Simulation summary

Q: What does RPBE give for the NiCaAs (10-11) surface (P-6m2, #187)?
A: The RPBE ΔE_ads(*H) is -0.52 eV.

Task: estimate the DFT-r2SCAN result for Pt2Na2B (P4/mbm, #127).
Answer: total magnetic moment per atom 0.00 μB per atom

Q: What does DFT-r2SCAN give for LiBiTe2 (P-3m1)?
A: The m*_DOS,e is 0.25 m₀, the lowest eigenvalue of the electron effective-mass tensor at the r2SCAN level is 0.14 m₀, the maximum eigenvalue of the r2SCAN electron effective mass tensor is 1.05 m₀, the energy separation to the next conduction band at the CBM is 0.48 eV, the hole DOS mass is 2.24 m₀ and the minimum eigenvalue of the hole effective-mass tensor is 0.43 m₀.

Task: estimate the DFT-r2SCAN result for Ga3Ni4Si (R3, #146).
Answer: total magnetic moment per atom 0.00 μB per atom

Task: estimate the DFT-r2SCAN result for ZrBrCl (C2/m).
Answer: total magnetic moment per atom 0.00 μB per atom

Q: What does r2SCAN+D4 give for Ta2O3Cl4 (C2/m, #12)?
A: The ρ_calc is 4.61 g/cm3 and the ΔE vs. competing phases is 4 meV/atom.

Q: What does Boltzmann equation in PBEsol give for AcPrO2Te (P4/nmm, #129) (temperature: 300)?
A: The directionally averaged lattice thermal conductivity κl at 300 K from the phonon BTE with PBEsol force constants is 6.57 W/mK, the lattice thermal conductivity along the least conductive direction at 300 K (BTE, PBEsol) is 2.21 W/mK, the PBEsol-BTE phonon thermal conductivity anisotropy factor (maximum/minimum) at T = 300 K is 3.96, the mean relative phonon linewidth at 300 K (BTE, PBEsol) is 1.1 % and the ratio of off-diagonal to total phonon thermal conductivity at 300 K in a PBEsol BTE calculation is 2 %.

Task: estimate the DFT-r2SCAN result for BiCa (P63/mmc, #194).
Answer: ρ_calc 5.95 g/cm3, ΔE vs. competing phases -14 meV/atom, cohesive energy of the solid 3.12 eV per atom and total DOS at the Fermi energy 0.26 per eV per atom

Q: What does DFT-r2SCAN give for Li4Mg4Si3 (Immm)?
A: The total magnetic moment per atom is 0.00 μB per atom.

Q: What does linear response in PBEsol give for RhPtPbSb (P3m1)?
A: The λep is 0.57.

Q: What does PBEsol, at 300 K with vibrations give for CuSe (F-43m, #216)?
A: The PBEsol volume at 300 K including vibrational effects is 19.78 Å^3/atom.
As measured, CuSe (P63/mmc) has a volume of 19.31 Å³/atom (diffraction).

Task: estimate the DFT-r2SCAN result for Cu2SmLiP2 (P-3m1, #164) (remark: 4f moments left out).
Answer: total magnetic moment per atom 0.00 μB per atom